Crystal, Space group, System, Theory, B0 [GPa], experiment
RbAu2Bi4, P42/mnm, -, r²SCAN+rVV10, 53, -
K2Zn5As4, Cmcm, -, r2SCAN meta-GGA, 51, -
ZrPd6Zn, P4/mmm, -, r2SCAN meta-GGA, 176, -
PrSi2, I41/amd, -, r2SCAN meta-GGA, 84, -
Ba4ZrAs4, P-43n, -, r²SCAN+rVV10, 41, -
TbMgAg, P-62m, -, r2SCAN meta-GGA, 62, -
beta-NiC2O4, -, -, r²SCAN+rVV10, 79, -
monoclinic ZrMo2O8, C2/c, -, r2SCAN meta-GGA, 103, "ZrMo2O8 (α, P-31c): bulk modulus 17 GPa"
B2 LiMg, Pm-3m, -, r2SCAN meta-GGA, 27, -
α-Ga2O3, -, -, r2SCAN meta-GGA, 235, "bulk modulus 220 GPa (powder, synchrotron X-ray diffraction in a diamond-anvil cell)"
V6CrGe, Pm-3, -, r2SCAN meta-GGA, 179, -
La2RhAl4Ge2, I4/mmm, non-spin-polarized, r2SCAN meta-GGA, 87, -
Hf3GeN2, P63/mmc, -, r2SCAN meta-GGA, 207, -
LiTiVO4, Imma, -, r²SCAN+U, 130, -
Sr4Al6O12Te, I-43m, -, r2SCAN meta-GGA, 87, -
Ta6W3Mo, P21/m, -, r2SCAN meta-GGA, 241, -
TlInTe, P3m1, -, r²SCAN+rVV10, 25, -
W3Al4Ge2, C2, -, r2SCAN meta-GGA, 183, -
YV6Sn6, P6/mmm, -, r2SCAN meta-GGA, 129, -
LiSr4B3N6, Im-3m, -, r2SCAN meta-GGA, 79, -
V5Si2B, I4/mcm, -, r2SCAN meta-GGA, 217, -
Sc3GaO, Pm-3m, -, r²SCAN+rVV10, 115, -
Zr6ON, R-3, -, r2SCAN meta-GGA, 139, -
FeCd3Zn4Sn8Sb16, I-4, -, r²SCAN+rVV10, 48, -
LiCaAs, Pnma, -, r²SCAN+rVV10, 47, -
CaAg2Se2, P-3m1, -, r2SCAN meta-GGA, 57, -
V2Ru, I4/mmm, -, r2SCAN meta-GGA, 253, -
CrCoP, Pnma, -, r2SCAN meta-GGA, 102, -
CON2S2, P212121, -, r²SCAN+rVV10, 12, -
Mo2Si, I4/mcm, -, GGA-PBEsol, 260, -
Hf7TaC8, Fm-3m, -, r2SCAN meta-GGA, 258, -
RuRh4, R-3m, -, r2SCAN meta-GGA, 293, -